DFT results

the palladium platinum selenide PdPt<sub>7</sub>Se<sub>8</sub> (Pm) was studied in r²SCAN (remark: doubtful: it includes the strain energy of another functional's geometry), where its E<sub>form</sub> equals -0.4 eV atom⁻¹.

Within SevenNet-0 (machine-learned potential), the aluminum gallium antimonide AlGaSb<sub>2</sub> (C222) is found to have a V/N of 24 Å3/atom.

Within optB88-vdW, the (110) surface of YIrC2 (Amm2) (8.5 Å film) is found to have a CBM depth below vacuum of 3.6 eV.

A two-dimensional structure of In<sub>2</sub>SeS (R3m) (layer count 4) was studied in PBE+D3 (remark: doubtful), where its ionisation energy equals 5.3 eV.

a (010)-oriented ZnCd<sub>2</sub>S<sub>2</sub>Se surface (Cm) (film 8.0 angstroms in thickness) was studied in DFT-LDA, where its CBM depth below vacuum equals 4.4 eV.

A (100) film of FeAs2 (about 10 Å thick) was studied in DFT-LDA, where its workfunction equals 4.7 eV.

The (101) surface of PdPb2 (I4/mcm) (4.4 Å film) was studied in r²SCAN (remark: doubtful: it includes the strain energy of another functional's geometry), where its γ<sub>surf</sub> equals 0.5 J/m^2.

Within DFT-LDA, Pb<sub>Al</sub> (next to 10 Al and 2 Mo) in Mo-Al compound MoAl<sub>5</sub> (C2/c) (1 out of 30) (remark: doubtful: it includes the strain energy of another functional's geometry) is found to have a substitution energy E<sub>sub</sub> of 2.3 eV.

a (001)-oriented pyrite-type iridium dioxide surface (film 4.9 angstroms in thickness) was studied in r²SCAN, where its DOS within ~0.2 eV of E<sub>F</sub> equals 0.774 states/eV per atom.

ZrWC2 (P-6m2) was studied in PET-OMAD-S (machine-learned potential), where its V/N equals 12 Å3/atom.

Within GGA-PBE, In2Sb2SeTe5 (Cm) is found to have an E<sub>form</sub> of -0.2 eV atom⁻¹.

As measured, MgO (Fm-3m) has a volume of 9.34 Å³/atom (diffraction). Within PET-MAD-S 1.6 (machine-learned potential), periclase (magnesia) is found to have a V/N of 9 Å3/atom.

Neutral Sb<sub>Al</sub> in Al<sub>4</sub>Sb<sub>3</sub>As (P-43m) (relative to the pure elements, supercell of 32 atoms) was studied in TPSS (remark: doubtful: it includes the strain energy of another functional's geometry), where its E<sub>f</sub> equals 1.7 eV.

A two-dimensional structure of niobium tungsten sulfide NbWS<sub>4</sub> (Pm) (layer count 2) was studied in PBE+D3(BJ), where its workfunction equals 5.8 eV.

Within GGA-PBEsol, a thin (010)-oriented layer of Th<sub>2</sub>SiGe (around 12 Å in thickness, indices relative to the ordered structure's axes) is found to have a DOS within ~0.2 eV of E<sub>F</sub> of 0.908 states/eV per atom.

A two-dimensional structure of tin platinum sulfide SnPtS<sub>4</sub> (C2/m) (1-layer) was studied in r2SCAN+D3(BJ), where its ionisation energy equals 6.4 eV.

Within DFT-LDA, MnFePBr (Pmm2) is found to have a total magnetic moment per atom of 1.0 μB per atom.

Within DFT-LDA, a sheet of GeBiSbTe4 (R3m) (2 layers) (remark: doubtful) is found to have an ionisation energy of 5.4 eV.

The (11-20) surface of O3-NaCoO2 (R-3m) (10.1 Å film) was studied in GGA-PBEsol, where its γ<sub>surf</sub> equals 1.8 J/m^2.

Within GGA-PBEsol, the indium scandium oxide InScO<sub>3</sub> (P3m1) is found to have a V/N of 12 Å3/atom.

Within PET-MAD-S 1.6 (machine-learned potential), a (001)-oriented TaZr<sub>2</sub>C<sub>2</sub>N surface (I4/mmm) (film 20.5 angstroms in thickness) is found to have a γ<sub>surf</sub> of 1.9 J/m^2.

Within GGA-PBEsol, In<sub>2</sub>Ni<sub>4</sub>Zr<sub>2</sub>CdAl (Amm2) is found to have an Al–neighbour distance averaged over the 6 closest atoms of 2.542 Å.

Within HSE06@PBE, the (0001) surface of α-quartz GeO2 (P3221) (11.4 Å film) is found to have a CBM depth below vacuum of 4.3 eV.

Within r2SCAN+rVV10, ZnBe<sub>3</sub>STe<sub>2</sub>Se (Cm) is found to have a bulk modulus B of 69 GPa.